DFT results

With MACE-MPA-0 (machine-learned potential), we obtain for Cr3Fe3Ge2 (space group P-6m2) a volume of 11.8 Å³/atom.
With PET-OMat-S (machine-learned potential), we obtain for Hf₂Au (space group I4/mmm) (-1.5% uniaxial strain along [100]) a volume of 20.4 Å³/atom. When unstrained Hf2Au (I4/mmm) is measured, the volume is 20.19 Å³/atom (diffraction).
Calculations on MnFe₃Ni₃Co (space group Pmm2) (at 9 GPa) with DFT-r2SCAN (remark: doubtful) yield a volume of 11.0 Å³/atom.
Calculations on InGaP2 (space group P3m1) (P3m1 order with 38% unlike pairs) with DFT (LDA) yield a volume of 22.1 Å³/atom.
Calculations on TiTaC₂ (space group C2/m) (+0.75% uniaxial strain along [001]) with PET-OMAD-S (machine-learned potential) yield a volume of 10.5 Å³/atom.
Calculations on Si₃Sb₄ (space group I-43d) with PET-OMat-S (machine-learned potential) yield a volume of 27.6 Å³/atom.
Calculations on YGaS3 (space group R3c) (at 0.5 GPa) with DFT-PBEsol yield a volume of 23.7 Å³/atom.
Calculations on ordered HgSnS₁.₅Te₀.₅ (space group Pmmm) with DFT-PBE yield a volume of 25.0 Å³/atom.
Calculations on NbPt2Ta3 (space group Pmc21) with DFT (LDA) yield a volume of 16.7 Å³/atom.
Calculations on In₄GaBAs₆ (space group Cm) with PET-OMAD-S (machine-learned potential) yield a volume of 24.5 Å³/atom.
Calculations on ZrTi₆N₇ (space group R-3m) (at 5 GPa) with GFN1-xTB (tight binding) yield a volume of 9.0 Å³/atom.
With GFN1-xTB (tight binding), we obtain for InGa3O6 (space group Cm) (+4.5% biaxial strain in the (001) plane) a volume of 12.6 Å³/atom.
With PET-OMAD-S (machine-learned potential), we obtain for NaCl-type AlSb a volume of 23.0 Å³/atom. Experimentally, AlSb (F-43m) has a volume of 28.86 Å³/atom (diffraction).
With SevenNet-l3i5 (machine-learned potential), we obtain for ordered In₀.₅Sc₀.₅N (space group P4/mmm) a volume of 12.3 Å³/atom.
With MACE-MPA-0 (machine-learned potential), we obtain for Li₂CoNiO₄ (space group Imma) (started as Imma (form 1)) a volume of 8.7 Å³/atom.
With DFT-r2SCAN, we obtain for Ti₅Se₄ (space group I4/m) a volume of 18.2 Å³/atom.
Calculations on Al₅BN₆ (space group P3m1) with DFT (LDA) yield a volume of 9.6 Å³/atom.
Calculations on Ga₂AlPAs₂ (space group I-4m2) with PET-OMAD-S (machine-learned potential) yield a volume of 21.9 Å³/atom.
Calculations on Na₂PbClF₆ (space group Fm-3m) with PET-MAD-S 1.6 (machine-learned potential) yield a volume of 21.2 Å³/atom.
Calculations on Bi8Te9 (space group R-3m) (+0.75% biaxial strain in the (0001) plane) with GFN1-xTB (tight binding) yield a volume of 30.9 Å³/atom. When unstrained Bi8Te9 (R-3m) is measured, the volume is 34.02 Å³/atom (diffraction).
With PET-OMat-S (machine-learned potential), we obtain for GaP (space group P-6m2) a volume of 18.0 Å³/atom. Measurements on GaP (F-43m) find a volume of 20.24 Å³/atom (diffraction).
Calculations on wurtzite BP with PET-OMat-S (machine-learned potential) yield a volume of 11.8 Å³/atom. In the lab, BP (F-43m) shows a volume of 11.68 Å³/atom (diffraction).
Calculations on vacancy-ordered double perovskite Cs₂SnBr₆ with PET-OMat-S (machine-learned potential) yield a volume of 39.8 Å³/atom.
Calculations on Y₄Ga₃BN₈ (space group Pm) with PET-OMat-S (machine-learned potential) yield a volume of 14.8 Å³/atom.
Calculations on C₂Si (space group P3m1) (-3.6% biaxial strain in the (0001) plane) with CHGNet 0.3.0 (machine-learned potential) yield a volume of 8.2 Å³/atom.
Calculations on HfTi3O8 (space group Immm) (-0.75% uniaxial strain along [010]) with PET-OMAD-S (machine-learned potential) yield a volume of 10.8 Å³/atom.
Calculations on InAlO₃ (space group R-3c) with PW91 yield a volume of 10.3 Å³/atom.
Calculations on AlBN₂ (space group Amm2) with PBE+D3(BJ) yield a volume of 10.4 Å³/atom.
Calculations on NbMo (space group Cmmm) (at 4 GPa) with DFT-PBE yield a volume of 16.5 Å³/atom.
With DFT (LDA), we obtain for GeO₂ (space group C222₁) a volume of 14.8 Å³/atom. In experiments on GeO2 (P42/mnm), the volume is 9.23 Å³/atom (diffraction).
Calculations on rock-salt ScSe (space group Fm-3m) (+1.6% uniaxial strain along [111]) with DFT-r2SCAN yield a volume of 20.5 Å³/atom. Experimentally, unstrained ScSe (Fm-3m) has a volume of 20.09 Å³/atom (diffraction).
With rigid-ion Morse (force field), we obtain for Ruddlesden-Popper Ba₂ZrO₄ (space group I4/mmm) a volume of 17.0 Å³/atom. As measured, it has a volume of 17.16 Å³/atom (diffraction).